First-principles data

Calculations on rhombohedral IrCo₄NiGa₂ (R3̄m) with SevenNet-l3i5 (machine-learned potential) (remark: without LO-TO splitting) yield a highest phonon wavenumber at q = 0 (without LO–TO splitting) of 250 cm⁻¹.
Calculations on In2CS (P-4m2) with PET-OMat-S (machine-learned potential) (remark: without LO-TO splitting) yield a highest phonon wavenumber at q = 0 (without LO–TO splitting) of 536 cm⁻¹.
Calculations on cubic Cr₃Co (Pm3̄n) with PET-OMat-S (machine-learned potential) (remark: without LO-TO splitting) yield a highest phonon wavenumber at q = 0 (without LO–TO splitting) of 277 cm⁻¹.
With MACE-MPA-0+D3(BJ) (machine-learned potential), we obtain for hexagonal Sr₂CuZn₂Sb₃ (P6₃/mmc) (remark: without LO-TO splitting) a highest phonon wavenumber at q = 0 (without LO–TO splitting) of 176 cm⁻¹.
With MACE-MPA-0 (machine-learned potential), we obtain for Mg5CuIn (P4/mmm) (remark: without LO-TO splitting) a highest phonon wavenumber at q = 0 (without LO–TO splitting) of 237 cm⁻¹.
With DFT-PBEsol, we obtain for tetragonal Ba₅Sb₂OSe (P4/mmm) (remark: without LO-TO splitting) a highest phonon wavenumber at q = 0 (without LO–TO splitting) of 231 cm⁻¹.
Calculations on TiZr2S5Se (Cm) with PET-OMat-S+D3(BJ) (machine-learned potential) (remark: without LO-TO splitting) yield a highest phonon wavenumber at q = 0 (without LO–TO splitting) of 344 cm⁻¹.
With MACE-MPA-0 (machine-learned potential), we obtain for InBi (P4/nmm) (+1.5% biaxial strain in the (100) plane) (remark: without LO-TO splitting) a highest phonon wavenumber at q = 0 (without LO–TO splitting) of 112 cm⁻¹.
With EAM (force field), we obtain for trigonal CoAgAl (P3m1) (remark: without LO-TO splitting) a highest phonon wavenumber at q = 0 (without LO–TO splitting) of 298 cm⁻¹.
With EAM (force field), we obtain for PtCo4Pd (P3m1) (remark: without LO-TO splitting) a highest phonon wavenumber at q = 0 (without LO–TO splitting) of 309 cm⁻¹.
With DFT (r2SCAN), we obtain for Au8Zn2Mg (C2/m) (remark: without LO-TO splitting) a highest phonon wavenumber at q = 0 (without LO–TO splitting) of 246 cm⁻¹.
Calculations on beta-indium monoselenide (P6₃/mmc) (at p = 0.5 GPa) with rev-vdW-DF2 (remark: without LO-TO splitting) yield a highest phonon wavenumber at q = 0 (without LO–TO splitting) of 221 cm⁻¹. When InSe (P63/mmc) at ambient pressure is measured, the highest zone-centre phonon is 227 cm⁻¹ (micro-Raman at room temperature).
With PET-OMAD-S (machine-learned potential), we obtain for trigonal Al₃B₃Sb₄As₂ (P3m1) (remark: without LO-TO splitting) a highest phonon wavenumber at q = 0 (without LO–TO splitting) of 596 cm⁻¹.
Calculations on orthorhombic ZrTi₅AlSb₂ (Amm2) with PET-OMAD-S (machine-learned potential) (remark: without LO-TO splitting) yield a highest phonon wavenumber at q = 0 (without LO–TO splitting) of 453 cm⁻¹.
Calculations on tetragonal Zn₄NiAuGa₂ (P4/mmm) with DFT-PBEsol (remark: without LO-TO splitting) yield a highest phonon wavenumber at q = 0 (without LO–TO splitting) of 235 cm⁻¹.
Calculations on monoclinic C₂₂H₁₄N₂ (P2₁/c) (at p = 4.5 GPa) with rVV10 (remark: without LO-TO splitting) yield a highest phonon wavenumber at q = 0 (without LO–TO splitting) of 3424 cm⁻¹.